r²SCAN gives a dilute S solute in TiTaC2 [P4/mmm] a heat of solution of sulfur on the carbon sublattice of -0.55 eV, an E_sol(S_C) at the solubility limit of 1.70 eV and a relaxation volume of S on the C site of 9.5 Å3.

r²SCAN predicts that the (11-20) wurtzite ZnS surface [No. 186] has a surface formation energy of 0.50 J m-2.

r²SCAN gives the (211) Ni2CaF6 surface [No. 60] a surface formation energy of 0.73 J m-2.

r²SCAN+rVV10 gives In3CuSe5 [No. 1] a formation energy from the elements of -0.61 eV atom⁻¹.

r²SCAN gives CuGd2RbSe4 [No. 63] an incompressibility of 48 GPa.

In the lab, MgNb2O6 (Pbcn) shows an optical gap of 4.2 eV (single crystal, 15 K, optical absorption edge) and a density of 5.04 g/cm³ (columbite). HSE06 predicts that MgNb2O6 [Pbcn] has a calculated smallest direct band-gap energy Eg,dir of 5.30 eV, a crystal density of 5.00 g cm⁻³ and an energy relative to competing phases of -43 meV atom⁻¹.

r²SCAN+U predicts that Ca3Mg2Fe(CO3)6 [P-1] has a maximum on-site magnetic moment of 3.48 Bohr magnetons, a saturation magnetisation μ_0M_s of 0.00 T and a lowest energy among non-FM spin configurations, referenced to FM of -1 meV per magnetic atom.

G0W0 with the Bethe-Salpeter equation (from r²SCAN) gives BaSn3O4 [P21/c] a calculated optical band gap (G0W0-BSE) of 2.22 eV, a G0W0-BSE energy of the first direct exciton of 2.29 eV and a calculated Eb of the optical-gap exciton of 0.34 eV.

r²SCAN predicts that Al5Cu6 [No. 8] has an incompressibility of 130 GPa.

r²SCAN predicts that Sc16Cu32Ga15Sb [Im-3m] (no spin) has a volume per atom of 14.5 Å³/atom.

the study of doping limits (r²SCAN, against HSE06's band edges) predicts that Mg3TeO6 [R-3] has an E_CBM − E_pin for n-type doping of 0.55 eV and an EF − EV at the p-type doping limit of 1.10 eV.

the study of doping limits (r²SCAN+rVV10, against HSE06's band edges) predicts that MgB2C2 [Pnnm] has an E_CBM − E_pin for n-type doping of 0.04 eV, an EF − EV at the p-type doping limit of 0.10 eV and a larger of the n-type and p-type doping limits of 0.10 eV.